Calculated properties

Task: estimate the r2SCAN result for PtO2 in Fd-3m.
Answer: calculated band-gap energy 2.2 eV
Measurements on PtO2 (P-3m1) find a band gap of 1.8 eV (nanostructure, quoted from Jin et al.).

Q: What does evGW0 give for RbCaIrH6 in P3m1?
A: The calculated band-gap energy is 5.6 eV.

Task: estimate the r2SCAN result for MnAgSb in P4/nmm.
Answer: calculated band-gap energy 0.5 eV

Task: estimate the r2SCAN result for Si2O3 in R-3c.
Answer: calculated band-gap energy 4.8 eV

Q: What does r²SCAN+rVV10 give for InF3 in R-3c?
A: The calculated band-gap energy is 5.1 eV.
In the lab, it shows a band gap of 8.2 eV.

Q: What does HSE06 give for half-Heusler YNiBi?
A: The calculated band-gap energy is 0.3 eV.

Q: What does r2SCAN give for TbSiBO5 in P21/c (remark: 4f levels left out)?
A: The calculated band-gap energy is 6.0 eV.

Q: What does r²SCAN+rVV10 give for KBaIr4Sb4 in Cmmm?
A: The calculated band-gap energy is 0.0 eV.

Task: estimate the LDA result for CaAu2Ge2 in P4/nmm.
Answer: calculated band-gap energy 0.0 eV

Q: What does rev-vdW-DF2 give for CdTaS2 in P-6m2?
A: The calculated band-gap energy is 0.0 eV.

Task: estimate the r2SCAN result for Ho3Mg2N4 in R-3m (remark: 4f levels left out).
Answer: calculated band-gap energy 0.0 eV

Q: What does r²SCAN+rVV10 give for Li5Tl2Pb4 in Immm?
A: The calculated band-gap energy is 0.0 eV.